Ho6Mn23 (Fm-3m): theory against experiment

Volume
- calculated, r²SCAN: 17.56 Å³/atom
- expt.: 16.20 Å³/atom (diffraction)